A 2D sheet of rhombohedral ScSbSeTe2 (R3m) (1 layer) was studied in DFT (LDA) (remark: doubtful), where its CBM depth below vacuum equals 3.57 eV.
Within DFT (r2SCAN), the (100) facet of tetragonal Ca3H2I4 (I4/mmm) (17.9 Å film) is found to have a CBM depth below vacuum of 3.37 eV.
Within DFT (LDA), a 2D sheet of orthorhombic PdS2 (4 layers) is found to have a CBM depth below vacuum of 4.93 eV.
A 2D sheet of PbO was studied in hybrid DFT (HSE06), where its CBM depth below vacuum equals 1.71 eV.
A 2D sheet of alpha-GeSe (3 layers) was studied in rev-vdW-DF2, where its CBM depth below vacuum equals 3.84 eV. Experimentally, GeSe (Pnma) has an electron affinity of 4.27 eV (ionisation energy less the band gap).
Within PBE+D4, a 2D sheet of trigonal BiAlS3 (P3m1) (3 layers) (remark: doubtful) is found to have a CBM depth below vacuum of 3.68 eV.
The (110) surface of chalcopyrite CuAlS2 (I-42d) (3.8 Å film) was studied in PW91+U, where its CBM depth below vacuum equals 3.41 eV.
Within DFT-PBEsol, a (001) thin film of CaO (about 14 Å thick, with Mg for the outermost Ca) is found to have a CBM depth below vacuum of 2.68 eV.
Within rSCAN, the (11-20) facet of trigonal SnGe2SeTe2 (P3m1) (4.2 Å film) is found to have a CBM depth below vacuum of 3.96 eV.
The (11-20) facet of rhombohedral CaHfO2F2 (R3m) (7.4 Å film) was studied in HSE06@PBE, where its CBM depth below vacuum equals 1.13 eV.
Within HSE06@PBE, a 2D sheet of orthorhombic WMoSTe3 (Pmc2_1) (1 layer) (remark: doubtful) is found to have a CBM depth below vacuum of 3.17 eV.
The (010) facet of orthorhombic NaBiS2 (Fdd2) (8.7 Å film) was studied in HSE06@PBE, where its CBM depth below vacuum equals 3.70 eV.
The (11-20) facet of trigonal SrMg2Bi2 (P-3m1) (4.8 Å film) was studied in PBE+D4, where its CBM depth below vacuum equals 3.22 eV.
A 2D sheet of monoclinic AlCl3 (C2/m) (2 layers) was studied in PBE0@PBE, where its CBM depth below vacuum equals 1.56 eV.
Within optB88-vdW, a 2D sheet of trigonal Ga2SeS (P3m1) (3 layers) (remark: doubtful) is found to have a CBM depth below vacuum of 4.11 eV.
Within rev-vdW-DF2, a sheet of gamma-GaSe (R3m) (1 layer) is found to have a CBM depth below vacuum of 4.12 eV. Experiment gives GaSe (phase not stated) an electron affinity of 3.35 eV.